We ran the study of a defect (r²SCAN, against HSE06's band edges) on the N self-interstitial (Nᵢ) in MgAl₂GeN₄ (space group I4̄2m, no. 121) and found that its defect's formation energy in mid-gap, under the growth that favours it is 5.31 eV and its interstitial's formation energy in mid-gap, from its element is 4.28 eV.
We ran r²SCAN on Mg₁₈Zn₈WO₂₇ (space group R3̄m, no. 166) and found that its shear modulus is 94 GPa and its Young's modulus is 238 GPa.
When BiPtSe (space group P2₁3, no. 198) is calculated with r²SCAN, the energy of formation is -0.4 eV per atom.
When BaNpO4(OH)·H2O (space group P-1) is calculated with r²SCAN+rVV10, the calculated least direct gap is 1.62 eV.
We ran r²SCAN on TiMn₂ Laves phase(213̄0) surface and found that its work function is 3.9 eV.
We ran r²SCAN on Pt₃CuAl (space group Cmcm, no. 63) and found that its net moment is 0.0 μB per atom.
When Ba₄MgSi₂N₆ (space group Fddd, no. 70) is calculated with HSE, the calculated band gap is 2.5 eV.
We ran r²SCAN on Sr2Sc2Ge2O (space group I4/mmm) and found that its energy of formation is -1.6 eV per atom.
When Sb4As3Se (space group Pm) is calculated with r²SCAN+rVV10, the density is 6.39 g/cm³, the energy above competing phases is 76 meV/atom, the cohesive energy is 2.88 eV/atom and the states at Fermi level is 0.36 per eV per atom.
We ran r²SCAN+rVV10 on YScSe₂ (space group R3̄m, no. 166) and found that its shear modulus is 40 GPa and its Young's modulus is 104 GPa.
We ran r²SCANh on BiNb₃O₉ (space group P2₁/m, no. 11) and found that its calculated least direct gap is 3.34 eV, its calculated band gap with spin-orbit coupling is 3.28 eV, its density is 6.32 g/cm³ and its energy above competing phases is 16 meV/atom.
When MgRuB(101) surface (space group Pnma, no. 62) is calculated with the study of adsorption in HSE06+D4 (starting from r²SCAN's structures), the adsorption energy of H by HSE06+D4 is -0.861 eV.
We ran r²SCAN on rosiaite-type CaSb₂O₆(112̄2) surface and found that its surface energy is 1.2 J/m².
When Ca₂Rh₃Ga₅(011) surface (space group Ibam, no. 72) is calculated with r²SCAN, the surface energy is 1.1 J/m².
When Ba₂₄Pt₃Ti₂₀SiO₇₂ (space group P3m1, no. 156) is calculated with HSE, the calculated band gap with spin-orbit coupling is 3.37 eV.
When Os (space group P6₃/mmc, no. 194) is calculated with r²SCAN+rVV10, the volume is 14 Å³ per atom. Measurements on it find a volume of 13.99 Å³/atom (diffraction).